Simulation summary

compound & symmetry & case & method & remark & electron affinity [eV] & lab value \\
\hline
In$_5$AlN$_6$ & P31m, no. 157 & (10$\bar{1}$0) face, 15.6 Å film & HSE06@PBE & - & 4.69 & - \\
CdHgZn2S4 & Cm & (010) surface, 3.9 Å film & HSE06@PBE & - & 3.45 & - \\
MgZnSe2 & P3m1 & (11-20) surface, 8.2 Å film & HSE06@PBE & - & 3.32 & - \\
M'-LuTaO$_4$ & - & (010) face, 5.4 Å film & DFT (PBE) & - & 2.91 & - \\
InGaAsSb & P3m1, no. 156 & (11$\bar{2}$0) face, 6.6 Å film & PBE+D3 & - & 4.45 & - \\
HfTiS$_2$Se$_2$ & Pm, no. 6 & freestanding sheet, 2 layers & r²SCAN+rVV10 & - & 5.56 & - \\
stishovite (SiO$_2$) & - & (100) face, 6.3 Å film & WC & - & 3.97 & SiO2 (phase not stated): electron affinity = 0.9 eV \\
Cs$_2$Au$_2$Br$_3$Cl$_3$ & Fmm2, no. 42 & (110) face, 8.0 Å film & HSE06@PBE & doubtful: the k-mesh, or the interpolation on it, may be too coarse & 4.99 & - \\
zinc-blende ZnSe & F-43m & (110) surface, 12.0 Å film & DFT (PBEsol) & - & 3.95 & electron affinity = 4.12 eV ((110) face, photoemission ionisation energy minus band gap) \\
Nb2O5 & Pmmn & (010) surface, 6.4 Å film & DFT (PBEsol) & - & 3.98 & Nb2O5 (phase not stated): electron affinity = 4.25 eV \\
BPS$_4$ & I$\bar{4}$, no. 82 & (100) face, 13.2 Å film & DFT (PBEsol) & - & 3.42 & - \\
In$_2$GaAs$_3$ & P3m1, no. 156 & (11$\bar{2}$0) face, 10.7 Å film & DFT-LDA & - & 4.35 & - \\
CdCl$_2$ & R$\bar{3}$m, no. 166 & freestanding sheet, 4 layers & rev-vdW-DF2 & - & 4.64 & - \\
GaSbP$_6$ & R3m, no. 160 & (11$\bar{2}$0) face, 7.3 Å film & r2SCAN meta-GGA & - & 4.54 & - \\
Ga$_6$Te$_3$Se$_2$S & - & freestanding sheet & PBE+D3(BJ) & doubtful & 4.42 & - \\
SnO & - & freestanding sheet & DFT (PBEsol) & - & 2.53 & - \\
GaAlP$_2$ & - & film, in (11$\bar{2}$0) orientation,, about 8 Å thick ({110} on the underlying cubic axes) & vdW-DF & - & 4.18 & - \\
NbS$_2$Cl$_2$ & C2/m, no. 12 & freestanding sheet, 1 layer & PBE+D3(BJ) & - & 4.00 & - \\
Sc2AlN3 & P-3m1 & (10-10) surface, 8.0 Å film & vdW-DF & - & 2.93 & - \\
pyrite-type SnO2 & Pa-3 & (001) surface, 5.1 Å film & DFT (PBEsol) & - & 6.15 & SnO2 (P42/mnm): electron affinity = 4.9 eV \\
tetragonal TlInSe$_2$ & - & (101) face, 7.8 Å film & DFT (PBE) & - & 3.57 & - \\
As$_3$SbSe$_3$Te$_3$ & - & freestanding sheet & revPBE & doubtful & 4.58 & - \\
ZnSiN$_2$ & R3m, no. 160 & (11$\bar{2}$0) face, 4.6 Å film & PBEsol+D3(BJ) & - & 4.61 & - \\
ZrSiO$_4$ & - & film, in (110) orientation,, about 9 Å thick & r2SCAN meta-GGA & - & 3.37 & - \\